Simulation summary

Formula	Symmetry	Case	Functional	Result	observed
Ge-I	-	-	PBEsol	Poisson's ratio from the Hill-averaged bulk and shear moduli 0.212; hardness (Vickers, empirical estimate) 7.249 GPa; longitudinal sound speed in the polycrystalline material 4.986 km s⁻¹; transverse elastic wave velocity in the polycrystal 3.015 km s⁻¹; Debye temperature derived from elastic moduli 349.7 K	Poisson's ratio 0.28, Knoop hardness 780 kgf/mm² (diamond, 300 K), longitudinal speed of sound 5.41 km/s, transverse speed of sound 3.26 km/s, Debye temperature 378 K (diamond cubic, calorimetric, from low-temperature heat capacity)
WMoS4	P-6m2	+1% uniaxial strain along [0001]	r²SCAN+D3(BJ)	lowest zone-center optical phonon frequency (negative if imaginary) 27.19 cm⁻¹	-
HfZrS2Se2	P-3m1	+1% biaxial strain in the (0001) plane	PBE+D3(BJ)	strain-induced change in total energy 2.016 meV per atom; mean biaxial stress (tension positive) 1.452 GPa	-
BP	-	atomically thin sheet	PBE+D3(BJ)	lowest zone-center optical phonon frequency (negative if imaginary) 297.7 cm⁻¹	-
PbSc2SnO6	P4/mmm	-	PBEsol	crystal density 6.517 g/cm3; ⟨d_NN⟩ 2.160 angstrom; length of lattice vector a 4.014 angstrom; c-axis lattice parameter 8.093 angstrom; mean Sc-site bond distance (CN = 6) 2.026 angstrom	-
Ti3Nb3Al2C4	P-3m1	-	PBEsol	formation enthalpy -0.77 eV per atom	-
BAs	P63/mmc	+1.5% uniaxial strain along [11-20]	vdW-DF	strain-induced change in total energy 3.683 meV per atom; longitudinal stress in uniaxial tension (+) or compression (−) 3.730 GPa	-
TaInS2	P-6m2	-	PW91	cell volume per atom 21.7 Å³ per atom	-
rutile NbO2	-	at 12 GPa	PET-OMat-S (machine-learned potential)	cell volume per atom 11.7 Å³ per atom	NbO2 (I41/a) at ambient pressure: volume 11.68 Å³/atom (diffraction)
RbGeBr3	Pm-3m	on the lattice of RbSnBr3	LDA	Voigt–Reuss–Hill shear modulus 9.21 GPa; VRH Young's modulus 22.11 GPa; c11 29.58 GPa; c12 3.65 GPa; c44 7.31 GPa	-
La2FeAlO6	P4/mmm	-	RPBE	D(E) averaged from about 0.2 eV below to about 0.2 eV above E_F 0.317 states/eV per atom; spin polarisation of the electronic states near the Fermi level -49.71 %	-
GaAlO3	Cm	+1% uniaxial strain along [010]	PBE	hole effective mass (harmonic mean over directions) 3.617 m0; strain-induced change in total energy 0.833 meV per atom; longitudinal stress in uniaxial tension (+) or compression (−) 2.789 GPa	-